Calculations on tetragonal CaRuO3 in I4/mcm, no. 140 with MACE-MPA-0 (machine-learned potential) yield an E_form of -1.91 eV/atom.
With LDA, we obtain for tetragonal ordered Zn0.5Cd0.5O in P4/mmm, no. 123 a vt (polycrystal) of 2.958 km s⁻¹ and a Debye temperature from elastic wave velocities of 442.2 K.
With PBEsol, we obtain for neutral P on the Al site (3-fold site) in trigonal Al2NP in P3m1, no. 156 (36-atom supercell) an average outward movement of the atoms coordinating the defect site of 0.425 angstrom and a maximum atomic displacement in the host lattice of 0.533 angstrom.
With optB88-vdW, we obtain for a sheet of Bi2Sb4Se9 (remark: doubtful: the cell and its end members may not have kept one structure) an alloy formation energy referenced to the corresponding Bi2Se3 and Sb2Se3 sheets of -1.999 meV per atom.
Calculations on Si substituting for Sb (site 1 of 2) in Ge3Sb2Se6 in Cm (1 in 6) with rVV10 yield an average DOS within approximately ±0.4 eV of the Fermi level of 0.149 states/eV per atom.
With TPSS, we obtain for a Se-on-Sb substitution in orthorhombic ordered AlAs0.75Sb0.25 in Pmm2, no. 25 (substitution level 1/4) (remark: doubtful: it includes the strain energy of another functional's geometry) a substitution energy E_sub of -0.35 eV.
Calculations on neutral In on the Sb site (site 2 of 7) in rhombohedral In6GaSb7 in R3m, no. 160 (42-atom supercell) with PBE yield an average DOS within approximately ±0.4 eV of the Fermi level of 0.162 states/eV per atom.
With HSE06@PBE, we obtain for orthorhombic Sn3ZnO4 in Pmm2, no. 25 a calculated energy band gap of 0.84 eV.
Calculations on orthorhombic YSc2AlN4 in Pmmm, no. 47 with LDA (remark: doubtful: the cell and its end members may not have kept one structure) yield a mixing energy relative to YSc3N4 and YAl3N4 in the Pmmm structure of 13.43 meV per atom.
Calculations on CrB-type MoB with MACE-MPA-0 (machine-learned potential) yield an atomic volume of 10.4 Å³ per atom. In the lab, MoB (I41/amd) shows a volume of 10.23 Å³/atom (diffraction).
Calculations on La substituting for Hf in HfSiC2 in R3m (1 in 7) with r2SCAN yield an a-axis lattice constant of 3.321 angstrom, a c lattice constant of 16.93 angstrom, a mean distance between the dopant and its 4 nearest neighbours of 2.383 angstrom and a volumetric strain based on volume per atom of 2.930 %.
Calculations on a Si-on-Ga substitution (next to 6 Gd and 3 Mg) in hexagonal MgGdGa in P-62m, no. 189 (dopant: Si, 16.7%) with optB86b-vdW+U yield a net spin magnetization integrated over the cell of 42.99 Bohr magnetons and a largest atomic spin magnetic moment of 6.930 Bohr magnetons.
With PBEsol, we obtain for monoclinic WO3 in P2_1/c, no. 14 an a-axis lattice constant of 7.618 angstrom, a b lattice parameter of 7.463 angstrom, a c lattice constant of 7.717 angstrom and a lattice angle β of the conventional cell of 90.29 deg. In the lab, WO3 (P21/c) shows a = 7.297, b = 7.528, c = 7.68 Å (monoclinic, powder, P21/n setting, XRD Rietveld refinement, on the paper's own axes).
With PBE+D3, we obtain for rhombohedral ordered InAl0.25Ga0.75O3 in R3, no. 146 a conduction-band effective mass of 0.19 m0.
Calculations on the epsilon-Au3In(1 0 0) surface (9.4 Å thick layer) with revPBE+D3 (remark: doubtful: it includes the strain energy of another functional's geometry) yield a specific surface energy of 1.53 J/m2.
Calculations on the neutral O vacancy (4-fold site) in tetragonal ordered Hf0.75Ti0.25O2 in I-42m, no. 121 (24-atom supercell, referenced to the pure elements) with MACE-MPA-0+D3(BJ) (machine-learned potential) yield an E_form of 5.24 eV.
Calculations on the neutral Te vacancy in rhombohedral ordered CdSe0.5Te0.5 in R3m, no. 160 (in-plane biaxial strain of -1.2%, (0001) orientation (pseudocubic {111}), 28-atom simulation cell) with HSE06+D3(BJ) yield a calculated widest band gap in the vicinity of the Fermi level of 1.798 eV and a calculated energy of the lowest unoccupied state relative to the highest occupied state of 1.798 eV.
With PBEsol, we obtain for a neutral Ge-on-Si antisite in Si2GeSn in P-4m2 (32-atom cell) an average outward movement of the atoms coordinating the defect site of 0.037 angstrom and a maximum atomic displacement in the host lattice of 0.038 angstrom.
Calculations on monoclinic ordered InP0.5As0.25Sb0.25 in Pm, no. 6 with r2SCAN yield an atomic volume of 28.7 Å³ per atom.
With PBEsol, we obtain for a neutral Ga vacancy in GaAlP2 in R3m (28-atom cell, from the pure elements) an E_form of 4.63 eV.
With LDA, we obtain for the orthorhombic Y2O3(0 1 0) surface in Pbcn, no. 60 (11.6 Å thick layer) a conduction band minimum below the vacuum level of 2.65 eV. In experiments on Y2O3 (Ia-3), the electron affinity is 1.84 eV.
Calculations on the monoclinic ordered Mg0.25Zn0.75O(0 1 0) surface in Cm, no. 8 (6.6 Å thick layer) with HSE06@PBE yield a calculated Eg^dir of 3.484 eV. Measurements on Mg0.25Zn0.75O (alloy, P63mc) find a band gap of 3.83 eV (film, optical absorption).
With PBEsol, we obtain for Al3GaPAs3 in Pm an E_form of -0.43 eV/atom.
With RPBE, we obtain for a (10-10) thin film of Sc2AlN3 (approximately 8 Å thick, {211} in cubic notation) a calculated energy band gap of 0.80 eV.
With r2SCAN, we obtain for the hexagonal HfSe(11-20) surface in P-6m2, no. 187 (8.7 Å thick layer) an average DOS within approximately ±0.2 eV of the Fermi level of 0.502 states/eV per atom.
Calculations on monoclinic FeCo2NiB2 in Cm, no. 8 with PBE (remark: doubtful: it includes the strain energy of another functional's geometry) yield a mixing energy relative to Fe3NiB2 and Co3NiB2 in the Fmm2 structure of 5.699 meV per atom.
Calculations on a (1 1 0)-oriented surface of orthorhombic tridymite (SiO2) in C222_1, no. 20 (13.1 Å thick layer) with HSEsol yield a conduction band minimum below the vacuum level of 4.49 eV. In the lab, SiO2 (amorphous) shows an electron affinity of 0.9 eV (300 K, approximate).
With PBE+D3(BJ), we obtain for a 2D form of monoclinic ordered Hf0.5Zr0.5S2 in C2/m, no. 12 (4-layer) an E_vac − E_VBM of 6.30 eV.
Calculations on cubic ordered LaMg0.25Zn0.75 in Im-3m, no. 229 with PET-MAD-S 1.6 (machine-learned potential) yield a Voigt–Reuss–Hill shear modulus of 14.17 GPa, a VRH-averaged elastic modulus E of 37.92 GPa, a highest zone-center phonon frequency of the computed cell of 217.7 cm-1, a mixing energy relative to LaZn and LaMg in the Pm-3m structure of 31.21 meV per atom, a Poisson's ratio (Hill) of 0.338 and a longitudinal sound velocity vl (polycrystalline) of 3.143 km s⁻¹.
Calculations on a 2D form of trigonal ordered In0.5Ga0.5Se in P-3m1, no. 164 (3-layer) with r²SCAN+D3(BJ) (remark: doubtful) yield a conduction band minimum below the vacuum level of 4.50 eV.
With PBEsol, we obtain for EuO in Fm-3m (remark: doubtful) an average DOS within approximately ±0.2 eV of the Fermi level of 0.715 states/eV per atom and a spin polarization near EF of 83.00 %.
Calculations on the trigonal LaLuO3(11-20) surface in P3m1, no. 156 (3.8 Å thick layer) with PBE yield an average nearest-neighbor distance of 2.131 angstrom, a film thickness measured between the outermost atomic centers of 2.634 angstrom and a minimum nearest-neighbour distance of 2.074 angstrom.